Computed values

Crystal, Space group, Case, Method, Remark, Result, observed
TiWS2Se2, "P3m1, trigonal", -, rev-vdW-DF2, -, E_f -0.95 eV/atom, -
InCl3, -, freestanding sheet, DFT-HSE06, -, computed minimum vertical band gap 5.514 eV, -
Ni11TiLu, "Imm2, orthorhombic", -, DFT-PBE, -, maximum atom-resolved spin moment 0.200 μB, -
BiInAgNi3, "P3m1, trigonal", -, PET-OMat-S (machine-learned potential), -, Voigt–Reuss–Hill shear modulus 25.27 GPa; aggregate Young's modulus Y (VRH) 70.21 GPa; elastic constant C11 153.2 GPa; elastic constant C12 102.2 GPa; elastic constant C13 72.57 GPa; elastic constant C33 153.0 GPa, -
Ni3PtGeSi3, "Pm, monoclinic", -, DFT-r2SCAN, -, E_f -0.47 eV/atom, -
CoPdSe2, "R-3m, rhombohedral", (0001) plane strained biaxially by -1.2%, PET-OMat-S (machine-learned potential), -, volume 18.3 Å3/atom, -
Ge9Si, "Imm2, orthorhombic", -, GFN1-xTB (tight binding), -, B0 69 GPa, -
BiCuCl4, "C2/m, monoclinic", -, PBE+D3(BJ), doubtful, mh* (harmonic average over directions) 2.310 m₀, -
MoCr2O9, "P-3m1, trigonal", -, DFT-PBEsol, -, volume 12.1 Å3/atom, -
ZrCu, "Cm, monoclinic", (100) plane strained biaxially by +1.2%, EAM (force field), doubtful: it relaxed to a cell whose proportions differ from the given one's by over 8%, volume 18.4 Å3/atom, -
gamma-P3N5, -, (001) plane strained biaxially by -2.4%, DFT (LDA), without LO-TO splitting, highest phonon wavenumber at q = 0 (without LO–TO splitting) 1193 cm^-1, -
Sn3GeO8, "Cmmm, orthorhombic", [001] axis strained uniaxially by -3%, PET-MAD-S 1.6 (machine-learned potential), -, volume 11.3 Å3/atom, -
PbSi4C5, R3m, -, PET-MAD-S 1.6 (machine-learned potential), -, volume 11.9 Å3/atom, -
BiScO3, "R3c, rhombohedral", -, DFT-PBEsol, -, computed VBM–CBM gap 3.07 eV, -
TaBiBa2O6, "R-3, rhombohedral", (10-10) plane strained biaxially by +1.6%, DFT-PBEsol, "doubtful: the cells may differ in a second way, such as a distortion that only some of them made, so their differences needn't come from the stated change", E_strained − E_unstrained 1.661 meV per atom; average in-plane stress (σxx + σyy)/2 (tensile > 0) 2.139 GPa, -
anti-CdCl2-type Cs2O, -, -, PBEsol+D3(BJ), -, computed minimum vertical band gap 2.067 eV, "smallest direct gap 2.2 eV (powder, 4.2 K, optical absorption)"